{"formula": "tetragonal CaBSnN", "sg": "P4/nmm", "xc": "LAK", "density of states within about 0.2 eV of the Fermi level [states/eV per atom]": 0.196}
{"formula": "orthorhombic VMoP2", "sg": "Imm2", "case": "in the unit cell of NbVP2", "xc": "rVV10", "density of states within about 0.2 eV of the Fermi level [states/eV per atom]": 0.608, "mean Fermi velocity [10⁵ m/s]": 3.229}
{"formula": "hcp Ru", "sg": "P63/mmc", "case": "at 4 GPa", "xc": "vdW-DF-cx", "density of states within about 0.2 eV of the Fermi level [states/eV per atom]": 0.759, "mean Fermi velocity [10⁵ m/s]": 7.094}
{"formula": "ReSeTe", "case": "freestanding sheet, in the unit cell of WSeTe", "xc": "DFT-LDA", "density of states within about 0.2 eV of the Fermi level [states/eV per atom]": 1.099}
{"formula": "NaSb2", "sg": "Fd-3m", "case": "on the lattice of NaBi2", "xc": "r2SCAN meta-GGA", "remark": "doubtful", "density of states within about 0.2 eV of the Fermi level [states/eV per atom]": 0.337}
{"formula": "cubic perovskite SrCoO3", "sg": "Pm-3m", "case": "-3% biaxial strain in the (001) plane", "lab value": "unstrained SrCoO3 (cubic perovskite, Pm-3m): ordered moment = 2.1 μB (polycrystal, for Co, electrochemical synthesis)", "xc": "LDA+U", "density of states within about 0.2 eV of the Fermi level [states/eV per atom]": 0.574, "spin polarisation near the Fermi level [%]": -68.41, "largest spin moment on one atom [μB]": 2.130}
{"formula": "rhombohedral nickel trialuminide (NiAl3)", "sg": "R-3m", "xc": "r2SCAN meta-GGA", "density of states within about 0.2 eV of the Fermi level [states/eV per atom]": 0.279, "mean Fermi velocity [10⁵ m/s]": 7.341}
{"formula": "bcc silver", "xc": "rSCAN", "density of states within about 0.2 eV of the Fermi level [states/eV per atom]": 0.269, "mean Fermi velocity [10⁵ m/s]": 14.53}
{"formula": "monoclinic Sn4Au2NiCo", "sg": "C2/m", "case": "ε_biax = -4.5% in the (001) plane", "xc": "SCAN", "density of states within about 0.2 eV of the Fermi level [states/eV per atom]": 0.408}
{"formula": "bcc tantalum", "xc": "DFT (PBE)", "density of states within about 0.2 eV of the Fermi level [states/eV per atom]": 1.351, "mean Fermi velocity [10⁵ m/s]": 5.885}
{"formula": "hexagonal TaGe", "sg": "P6_3/mmc", "case": "optimized at 4 GPa, initially NiAs-type", "xc": "r2SCAN meta-GGA", "density of states within about 0.2 eV of the Fermi level [states/eV per atom]": 0.416, "mean Fermi velocity [10⁵ m/s]": 6.283}
{"formula": "D023 HfAl3", "sg": "I4/mmm", "case": "at 5 GPa", "lab value": "HfAl3 (I4/mmm) at ambient pressure: melting point = 1863 K (assessed phase diagram)", "xc": "r2SCAN meta-GGA", "density of states within about 0.2 eV of the Fermi level [states/eV per atom]": 0.266, "melting point [K]": 2051}